Calculated properties

rutile stannic oxide (P = 4 GPa) was studied in DFT (PBEsol), where its V/N equals 12 Å³/atom. When SnO2 (P42/mnm) at ambient pressure is measured, the volume is 11.92 Å³/atom (diffraction). ordered Pt₃Sn₀.₅Si₀.₅ (P4/mmm) (P = 1.5 GPa) was studied in SevenNet-0 (machine-learned potential), where its V/N equals 16 Å³/atom. Within vdW-DF-C09, NiAs-type titanium(II) sulfide (under uniaxial strain of +1.5% in the [11-20] direction) is found to have a V/N of 15 Å³/atom. When unstrained TiS (P63/mmc) is measured, the volume is 15.18 Å³/atom (diffraction). Within DFT (PBE), gamma-tin(IV) nitride (P = 12 GPa) is found to have a V/N of 13 Å³/atom. InB3As4 (P-43m) was studied in DFT (LDA), where its V/N equals 17 Å³/atom. Within PBE+D3(BJ), AgBiO₂ (P4mm) is found to have a V/N of 15 Å³/atom. Within DFT (PBEsol), Ag₃AsSe₃ (R3c) is found to have a V/N of 22 Å³/atom. Experimentally, it has a volume of 23.06 Å³/atom (diffraction). Within DFT (r2SCAN), Ga₃N₂P (P3m1) (biaxial ε∥ = +2.4%, (0001) plane) is found to have a V/N of 15 Å³/atom. CaMg₂As₂ (P-3m1) was studied in MACE-MPA-0+D3(BJ) (machine-learned potential), where its V/N equals 23 Å³/atom. Experiment gives CaMg2As2 (P-3m1) a volume of 23.26 Å³/atom (diffraction). HfWTi₂O₈ (Pmmm) was studied in DFT (PBEsol), where its V/N equals 11 Å³/atom. Within DFT (PBEsol), Pb₃ZrTi₂O₉ (P4mm) (biaxial ε∥ = +3%, (001) plane) is found to have a V/N of 13 Å³/atom. Within DFT (r2SCAN), indium (I4₁/amd) is found to have a V/N of 27 Å³/atom. Measurements on In (I4/mmm) find a volume of 26.02 Å³/atom (diffraction). Within DFT (PBEsol), In3GaO6 (R3) is found to have a V/N of 12 Å³/atom. Within PET-OMAD-S (machine-learned potential), rock salt cesium chloride (under uniaxial strain of -2% in the [110] direction) is found to have a V/N of 41 Å³/atom. Measurements on unstrained CsCl (Fm-3m) find a volume of 43.24 Å³/atom (diffraction). Within MACE-MPA-0 (machine-learned potential), Cd₃SSe₂ (P-3m1) is found to have a V/N of 23 Å³/atom. rock-salt LiCl (Fm-3m) (-1% uniaxial strain along [111]) was studied in BLYP, where its V/N equals 18 Å³/atom. As measured, unstrained LiCl (Fm-3m) has a volume of 17.00 Å³/atom (diffraction).